Within HSE06 hybrid DFT, SrAlBi2 (space group P4/mmm) is found to have a mean atomic volume of 29 Å3/atom.
Within SG4, Pd2AlCu (space group Pmma) (4 + 4 superlattice) is found to have a mean atomic volume of 13 Å3/atom.
Within r2SCAN meta-GGA, Zr2Mn2Zn6CuHg (space group R3m) (2 + 2 superlattice) is found to have a mean atomic volume of 16 Å3/atom.
Within r2SCAN meta-GGA, TaTiIr2Rh2Zn2 (space group P-4m2) (1 + 1 superlattice) is found to have a mean atomic volume of 14 Å3/atom.
Within GGA-PBEsol, AgAu (space group P4/mmm) (3 + 3 superlattice) is found to have a mean atomic volume of 17 Å3/atom.
Within GGA-PBEsol, Cu4Ge2TeSSe4 (space group Cm) (1 + 1 superlattice) is found to have a mean atomic volume of 21 Å3/atom.
Within DFT-LDA, sphalerite zinc selenide is found to have a mean atomic volume of 22 Å3/atom. In experiments on ZnSe (F-43m), the volume is 22.55 Å³/atom (diffraction).
Within r2SCAN meta-GGA, V2CoIrNi2Si6 (space group Pm) (1 + 1 superlattice) is found to have a mean atomic volume of 14 Å3/atom.
Within HSE06 hybrid DFT, WV4Al (space group F-43m) is found to have a mean atomic volume of 14 Å3/atom.
V6RhGa (space group Pm-3) was studied in r2SCAN meta-GGA, where its mean atomic volume equals 13 Å3/atom.
chalcopyrite magnesium silicon phosphide (space group I-42d) was studied in r2SCAN meta-GGA, where its mean atomic volume equals 21 Å3/atom. As measured, it has a volume of 20.65 Å³/atom (diffraction).
VCrB2 (space group C2/m) (2 + 2 superlattice) was studied in r2SCAN meta-GGA, where its mean atomic volume equals 9 Å3/atom.
Within HSE06 hybrid DFT, Lu4Sb2BiAs (space group R-3m) (1 + 1 superlattice) is found to have a mean atomic volume of 27 Å3/atom.
Within PET-OMAD-S (machine-learned potential), chalcopyrite copper aluminum disulfide (space group I-42d) is found to have a mean atomic volume of 18 Å3/atom. Experiment gives CuAlS2 (I-42d) a volume of 18.38 Å³/atom (diffraction).
Within HSE06 hybrid DFT, Mg3ZnSeSTe2 (space group Pmm2) (1 + 1 superlattice) is found to have a mean atomic volume of 28 Å3/atom.
Within HSE06 hybrid DFT, Pd6SeS (space group Amm2) (1 + 1 superlattice) is found to have a mean atomic volume of 16 Å3/atom.